Calculated properties

| Compound | Symmetry | System | Method | Remark | Result | measured |
|---|---|---|---|---|---|---|
| polar orthorhombic (space group No. 29, Pca2_1) Hf0.5Zr0.5O2 containing Nb on 12.5% of cation sites and compensating cation-site vacancies on 3.12% of cation sites | - | fully relaxed Zr14Hf13Nb4O64 supercell, one special quasi-random structure | r2SCAN+rVV10 | not checked against measurements | unit-cell edge length a 5.247 Å; unit-cell edge b 5.012 Å; c-axis lattice parameter 5.054 Å | - |
| zincblende Ga0.75Sc0.25N with 2.08% Lu cation substitution | - | fully relaxed Ga35Sc12LuN48 supercell, one special quasi-random structure | r2SCAN meta-GGA | not checked against measurements | unit-cell edge length a 4.606 Å | - |
| Mg:ZnO (layered hexagonal, held planar, 25 cat.% Mg, full dopant columns along [0001]) | - | no applied stress or strain, modeled with a Zn36Mg12O48 cell | r2SCAN meta-GGA | not checked against measurements | unit-cell edge length a 3.447 Å; c-axis lattice parameter 4.361 Å | - |
| GaN (wurtzite), Ge content 6.25% of cation sites, compensating cation vacancies 2.08% of cation sites | - | fully relaxed Ga44Ge3N48 supercell, one special quasi-random structure | HSE06 hybrid DFT | not checked against measurements | unit-cell edge length a 3.183 Å; c-axis lattice parameter 5.174 Å | - |
| (Li, Al)-codoped w-ZnO with Li on 8.33% and Al on 8.33% of cation sites | - | fully relaxed Zn40Li4Al4O48 supercell, one special quasi-random structure | HSE06 hybrid DFT | not checked against measurements | unit-cell edge length a 3.228 Å; c-axis lattice parameter 5.174 Å | - |
| B-substituted Ga0.75Sc0.25N in the rocksalt structure (B cation-site fraction 12.5%) | - | fully relaxed Ga30Sc12B6N48 supercell, one special quasi-random structure | DFT (PBEsol) | not checked against measurements | unit-cell edge length a 4.311 Å | - |
| CrB-type HfPt | - | lattice constants a < c < b | r2SCAN meta-GGA | the lattice has imaginary phonons at 295 K in one or more functionals | lattice parameter along the a axis 3.381 Å; unit-cell edge length b 10.319 Å; c-axis lattice parameter 4.278 Å | - |
| wurtzite AlN with Mg on 8.33% of the cation sites and O on 8.33% of the anion sites | - | stress-free, one quasi-random Al44Mg4N44O4 cell | HSE06 hybrid DFT | not checked against measurements | unit-cell edge length a 3.121 Å; c-axis lattice parameter 4.977 Å | - |
| anatase cell of 16 TiO2 units in which aluminum replaces 2 of the titanium atoms and 1 oxygen atom is missing | - | space group P2/m, lowest-energy configuration sampled, fully relaxed at zero pressure, a ≤ b in the parent anatase frame | DFT-LDA | not checked against measurements; its symmetry isn't settled | unit-cell edge length a 3.691 Å; cell parameter along the b axis 3.779 Å; c-axis lattice constant 9.553 Å; V/Z 33.30 Å^3; max. cell-angle deviation from 90° 1.2 degrees | - |
| MgAu2Ga | P63/mmc | - | r2SCAN meta-GGA | - | lattice parameter along the a axis 4.385 Å; c-axis lattice parameter 8.687 Å | a = 4.402, c = 8.54 Å (297 K, X-ray diffraction) |
| Al0.67Sc0.33N in the flat-layer P6_3/mmc-type hexagonal structure (planarity imposed), 12.5% of cation sites occupied by La | - | fully relaxed Al26Sc16La6N48 supercell, one special quasi-random structure | r2SCAN+rVV10 | not checked against measurements | unit-cell edge length a 3.594 Å; c-axis lattice parameter 4.369 Å | - |
| SrHfO3 perovskite with 2 Y on Hf sites and 1 oxygen vacancy per 8 f.u. | - | min-energy config. found, stress = 0, SG Pm, axes apc ≤ bpc ≤ cpc | r2SCAN+rVV10 | not checked against measurements | unit-cell edge length a 4.086 Å; cell parameter along the b axis 4.122 Å; c-axis lattice constant 4.131 Å; V/Z 69.57 Å^3; average bond angle at the anions bridging octahedra 155.3 degrees; max. cell-angle deviation from 90° 0.5 degrees | - |
| LaAlSi2 | P-3m1 | - | r2SCAN meta-GGA | - | lattice parameter along the a axis 4.170 Å; c-axis lattice parameter 11.537 Å | a = 4.196, c = 11.437 Å (diffraction) |
| RhSn2 | I4/mcm | - | r2SCAN meta-GGA | - | lattice parameter along the a axis 6.433 Å; c-axis lattice parameter 5.716 Å | a = 6.41, c = 5.65 Å (CuAl2 type (C16)) |
| layered hexagonal (held flat) GaN with Zn on 4.17% of the cation sites and Zr on 4.17% of the cation sites | - | stress-free, one quasi-random Ga44Zn2Zr2N48 cell | DFT-LDA | not checked against measurements | unit-cell edge length a 3.299 Å; c-axis lattice parameter 4.675 Å | - |
| polar orthorhombic (Pca21) Hf0.25Zr0.75O2 with Ca on 3.12% of the cation sites and compensating vacancies on 1.56% of the O sites | - | stress-free, one quasi-random Zr24Hf7CaO63 cell | DFT-LDA | not checked against measurements | unit-cell edge length a 5.207 Å; unit-cell edge b 5.011 Å; c-axis lattice parameter 5.043 Å | - |